DFT results

crystal	space group	system	theory	remark	result	measured
NiAlP	F-43m	-	DFT-LDA	-	compression modulus 157 GPa	-
Ca2C4N4SeS3	P1	-	MACE-MPA-0+D3(BJ) (machine-learned potential)	-	elastic Debye temperature θD 289.5 K	-
ScZr2ZnN	P4/mmm	-	HSE06 hybrid DFT	without LO-TO splitting	top zone-centre optical mode 585 cm^-1	-
TeO2	Fdd2	[100], [010] shear strain component = +1.5%	r2SCAN meta-GGA	without LO-TO splitting	top zone-centre optical mode 763 cm^-1	unstrained TeO2 (alpha-TeO2 tetragonal, P41212): highest zone-centre phonon = 784 cm⁻¹ (single crystal, polarized Raman)
ordered Sn0.8Ge0.2Se	I4	-	PET-OMAD-S (machine-learned potential)	without LO-TO splitting	top zone-centre optical mode 139 cm^-1	-
ZnAlPSe	R3m	(0001) in-plane biaxial strain of +0.8%	r2SCAN meta-GGA	-	unit cell dimension a 3.952 Å; c lattice constant 19.25 Å; density 3.871 g/cm³; mean NN distance 2.373 Å; minimum distance from Zn to its nearest neighbors 2.334 Å; first-shell Zn bond distance (max.) 2.471 Å	-
HgZn3Se2Te2	P3m1	+3% strain along the [11-20] axis, no transverse cell relaxation	N12	without LO-TO splitting	top zone-centre optical mode 212 cm^-1	-
La2Ir3Ge	R-3m	-	PET-OMat-S (machine-learned potential)	-	lowest Γ-point phonon frequency excluding acoustic modes (imaginary reported as negative) 55.96 cm^-1	-
Ag2AlAsS4	P1	-	r2SCAN meta-GGA	doubtful: it includes the strain energy of another functional's geometry	ΔHf -0.44 eV atom⁻¹	-
Sn3Se2Te	P2_1/m	-	WC	doubtful: it includes the strain energy of another functional's geometry	ΔHf -0.43 eV atom⁻¹	-
TaTi3V2Cu2	Pmm2	-	r2SCAN meta-GGA	-	calculated bandgap 0.00 eV	-
ordered Cd0.5Zn0.5Se	I-42d	-	GAM	-	volume per atom 28.0 Å^3/atom	-
V5Pt	C2/m	-	PET-MAD-S 1.6 (machine-learned potential)	-	volume per atom 13.5 Å^3/atom	-
K2Pd3Se4	Fmmm	-	SevenNet-l3i5 (machine-learned potential)	-	ΔHf -0.71 eV atom⁻¹	-
Ta4Mo5	P-3m1	-	EAM (force field)	-	compression modulus 226 GPa	-
InGaAlP3	Imm2	-	GFN1-xTB (tight binding)	-	arithmetic mean of the Voigt and Reuss shear moduli 33.38 GPa; modulus of elasticity (Hill average) 86.72 GPa; Poisson's ratio (Voigt–Reuss–Hill average) 0.299; estimated Vickers hardness (empirical correlation) 5.041 GPa; polycrystalline P-wave velocity 5.654 km s⁻¹; vt (polycrystal) 3.028 km s⁻¹	-